SrNiAuZn (space group R3m) | r²SCAN | lattice parameter a 4.325 Å | length of lattice vector c 15.91 Å | crystallographic density Dx 7.896 g/cm^3 | mean nearest-neighbour (NN) spacing 2.650 Å
ordered GdNiSi2.5Ge0.5 (space group Amm2, orthorhombic) | r²SCAN | DOS near EF (about ±0.2 eV) 0.266 states/eV per atom | spin polarization P close to the Fermi level 6.75 % | modulus of rigidity (Hill average) 66.75 GPa | Hill-averaged Young's modulus 168.4 GPa | maximum atom-resolved spin moment 7.074 μ_B | Poisson's ratio (Hill) 0.261
ordered Mg1.5Cd1.5Zn2Sn (space group I4/mmm, tetragonal) | HSE06 | DOS near EF (about ±0.4 eV) 0.308 states/eV per atom | maximum zone-centre vibrational frequency of the computational cell 209.9 cm^-1
RbIn2TlSe4 (space group P-6m2), -2% biaxial strain in the (10-10) plane | GGA-PBEsol (remark: without LO-TO splitting) | top zone-centre optical mode 204 cm^-1
RbAg3Te2 (space group P-3m1), +1.6% biaxial strain in the (0001) plane | r2SCAN+D4 | cell volume per atom 35.4 A^3/atom; vs observed: unstrained RbAg3Te2 (C2/m): volume = 28.47 Å³/atom (diffraction)
RbPbIrH6 (space group P3m1, trigonal) | PET-OMat-S (machine-learned potential) | wavenumber of the lowest-lying optical phonon at the Brillouin zone centre (negative if imaginary) 73.35 cm^-1
ZrSe2I2 (space group C2/m, monoclinic) | vdW-DF2 | ΔHf -1.04 eV/atom
VP2 (space group P6/mmm, hexagonal) | SG4 | cell volume per atom 12.5 A^3/atom
Mg3YPd4 (space group P4/mmm) | GGA-PBEsol | DOS near EF (about ±0.2 eV) 0.356 states/eV per atom
MgRuGa (space group Pmmm, orthorhombic) | vdW-DF-C09 | cell volume per atom 18.2 A^3/atom
Zr2TiS2Se4 (space group P3m1, trigonal) | LDA | DOS near EF (about ±0.2 eV) 0.215 states/eV per atom
InAu2Sb (space group Pm, monoclinic), uniaxially strained by -0.75% along [010] | r2SCAN+SOC | DOS near EF (about ±0.2 eV) 0.385 states/eV per atom | Fermi-surface average of vF 9.080 10⁵ m/s | strain energy Es 0.169 meV/atom | uniaxial tensile stress (negative in compression) -0.354 GPa